{"compound": "tetragonal Ni₅ZrSc₄", "space_group": "P4/mmm", "method": "MS-B86bl", "DOS within ~0.2 eV of EF [states/eV per atom]": 0.774}
{"compound": "rhombohedral Pb₂LiNaCl₆", "space_group": "R3", "method": "r2SCAN", "cell volume per atom [Å^3/atom]": 26.6}
{"compound": "trigonal CrMgRbCl₆", "space_group": "P312", "system": "opposite spins on successive (101̄1) layers", "method": "r2SCAN", "magnetic moment [μB per atom]": 0.00}
{"compound": "cubic Cd₃SbI₃", "space_group": "Pm3̄m", "method": "r2SCAN", "density ρ [g/cm3]": 6.111, "mean nearest-neighbour (NN) spacing [Å]": 3.055, "unit-cell parameter a [Å]": 6.111, "⟨dNN⟩ (I site, 4-fold coordination) [Å]": 3.055}
{"compound": "rock-salt cadmium telluride", "system": "(111)-plane biaxial strain: +0.75%", "method": "HSE06", "cell volume per atom [Å^3/atom]": 28.2, "expt.": "unstrained CdTe (F-43m): volume 34.01 Å³/atom (diffraction)"}
{"compound": "tetragonal Ag₄Sr", "space_group": "I4/mmm", "method": "PET-MAD-S 1.6 (machine-learned potential)", "formation enthalpy [eV/atom]": -0.12}
{"compound": "tetragonal Bi₃PtRh₄La₂", "space_group": "P4̄m2", "method": "HISS", "cell volume per atom [Å^3/atom]": 21.7}
{"compound": "rhombohedral Hg₂Mg₂Se₃Te", "space_group": "R3m", "method": "r2SCAN", "remark": "doubtful: it includes the strain energy of another functional's geometry", "formation enthalpy [eV/atom]": -0.81}
{"compound": "orthorhombic TeSeO₄", "space_group": "Ima2", "system": "(100)-plane biaxial strain: -3%", "method": "DD-r2SCANH", "computed min. direct gap [eV]": 4.694}
{"compound": "cubic Sc₆Mg₂O", "space_group": "Fm3̄m", "method": "MS-B86bl", "DOS within ~0.2 eV of EF [states/eV per atom]": 0.991}
{"compound": "monoclinic YZr₂Se₄", "space_group": "P2/m", "method": "r2SCAN", "formation enthalpy [eV/atom]": -1.70}
{"compound": "VMn2Al5", "space_group": "I4/mmm", "method": "PBEsol", "computed band gap [eV]": 0.00}